Simulation summary

rhombohedral Cl6 Fe1 K3 Na1 [R-3m] by PET-OMat-S (machine-learned potential) → V/N 30.0 Å^3/atom; vs experiment: Cl6 Fe1 K3 Na1 (R-3c): volume = 25.49 Å³/atom (10 K, diffraction)
Se1 Te1 W1, nanosheet, +2% biaxial strain in its plane by r²SCAN+D3(BJ) → average electron effective mass 0.32 mₑ
monoclinic O7 Sc2 Si1 Ti1 [Cm], +0.5% uniaxial strain along [100] by PBEsol → strain energy Es 0.176 meV per atom, uniaxial stress (tension positive) 1.021 GPa
orthorhombic Au1 Sb1 Sn8 [C222], -0.75% biaxial strain in the (001) plane by PET-OMAD-S (machine-learned potential) → V/N 26.4 Å^3/atom
cubic Co [Im-3m] by rev-vdW-DF2 → V/N 10.7 Å^3/atom; vs experiment: Co (Fm-3m): volume = 11.17 Å³/atom (diffraction)
cubic O3 Sc1 Ti1 [Pm-3m], at 4 GPa by LDA → V/N 10.5 Å^3/atom
cubic ordered Cd0.5Zn0.5Al2O4 [F-43m], +4.5% uniaxial strain along [110], other dimensions held by PBE (remark: doubtful) → hole eff. mass (directional harmonic avg.) 0.824 mₑ
W3MoSe8 [P-6m2], +3% uniaxial strain along [11-20], other dimensions held by GFN1-xTB (tight binding) → average electron effective mass 0.99 mₑ
trigonal Fe2 Mn1 Pd1 [P3m1] by PBEsol (remark: not the ground state; doubtful) → D_calc 9.906 g/cm3, mean nearest-neighbour (NN) spacing 2.417 Å, cell length a 2.553 Å, c-axis length 8.106 Å, mean bond length between the Mn site and its 12 nearest neighbours 2.517 Å
MnFePt2Ni4 [C2/m], +1.5% uniaxial strain along [001] by PBEsol → magnetization M 1.21 Bohr magnetons per atom
monoclinic Hf3 N2 Ru1 [Cc] by r²SCAN+D3(BJ)-ATM → electronic density of states near the Fermi level (within about 0.4 eV) 0.484 states/eV per atom
ε-Cu3Sn [Pmmn] by LDA → V/N 13.5 Å^3/atom; vs experiment: volume = 14.05 Å³/atom (diffraction)
Sc3GaAl2N6 [Amm2] by r2SCAN → V/N 11.9 Å^3/atom
hexagonal B4 Pt5 [P63/mmc] by RPBE → electronic density of states near the Fermi level (within about 0.4 eV) 0.356 states/eV per atom
orthorhombic ordered YSc0.5In0.5N2 [Cmme] by PET-OMat-S+D3(BJ) (machine-learned potential) → isotropic shear modulus μ (Hill approximation) 110.0 GPa, isotropic Young's modulus in the Voigt–Reuss–Hill (VRH) scheme 270.4 GPa, maximum zone-centre phonon frequency ω_max of the modelled cell 609.9 cm-1, relative energy E_rel (reference: I-4m2 ordering) -1.669 meV per atom, VRH Poisson's ratio 0.229, longitudinal wave velocity of the polycrystalline aggregate 7.123 km s⁻¹
Hf2CS MAX phase [P63/mmc] by r2SCAN → V/N 14.8 Å^3/atom
Al3PAsSb [Imm2], on the lattice of Ga3PAsSb by r2SCAN → Debye temperature derived from elastic moduli 393.8 K
monoclinic Ge1 Pd1 Pt1 Si1 [Pm] by LDA (remark: doubtful: it includes the strain energy of another functional's geometry) → enthalpy of formation -0.56 eV per atom
S2 Sn1, nanosheet, +2% biaxial strain in its plane by HSEsol → valence band maximum below the vacuum level 7.52 eV
Hf1 S2, nanosheet, +3% uniaxial strain in its plane, at right angles to a shortest lattice vector by PBEsol → valence band maximum below the vacuum level 6.30 eV
rhombohedral Ir1 Ni1 [R-3m] by LDA → V/N 12.2 Å^3/atom
ZnMgBr2I2 [Pmm2] by LDA → V/N 31.8 Å^3/atom
S2 W1, nanosheet, +1% biaxial strain in its plane by PBEsol → calculated direct band gap 1.799 eV
orthorhombic ordered Hf0.5Ti0.5VO4 [C222] by PBEsol → electronic density of states near the Fermi level (within about 0.4 eV) 0.430 states/eV per atom, spin polarisation in the vicinity of the Fermi level 89.24 %, maximum local spin moment 0.956 μB
cubic C7 Ge1 [P-43m], -0.5% biaxial strain in the (001) plane by r2SCAN → average electron effective mass 0.41 mₑ
trigonal ordered KSnAs0.5Sb0.5 [P3m1] by LDA (remark: doubtful: the gap is so narrow that the bands may be inverted) → hole eff. mass (directional harmonic avg.) 0.291 mₑ
tetragonal Ba1 S6 Sn1 Ti2 [P4/mmm], at 1 GPa by PBEsol (remark: doubtful) → electronic density of states near the Fermi level (within about 0.2 eV) 0.260 states/eV per atom
tetragonal Ba3 F2 In2 O5 [I4/mmm] by SevenNet-l3i5 (machine-learned potential) → V/N 17.4 Å^3/atom
trigonal S1 Se3 Te2 Zn6 [P3m1] by Stillinger-Weber (force field) → isotropic shear modulus μ (Hill approximation) 34.49 GPa, isotropic Young's modulus in the Voigt–Reuss–Hill (VRH) scheme 91.03 GPa, elastic stiffness coefficient c11 152.2 GPa, elastic stiffness coefficient c12 70.75 GPa, elastic stiffness coefficient c13 51.41 GPa, elastic stiffness coefficient c33 116.8 GPa
PtZnO2 [P4/nmm], -2.25% biaxial strain in the (001) plane by SCAN → calculated E_gap 1.38 eV
monoclinic ordered Ge1.5Si1.5N4 [C2], +3% biaxial strain in the (001) plane, other dimensions held by PBEsol → average electron effective mass 0.31 mₑ
rhombohedral ordered Mg0.25Zn0.75S0.75Se0.25 [R3m], +1.5% uniaxial strain along [1-100], other dimensions held by mBJ → average electron effective mass 0.27 mₑ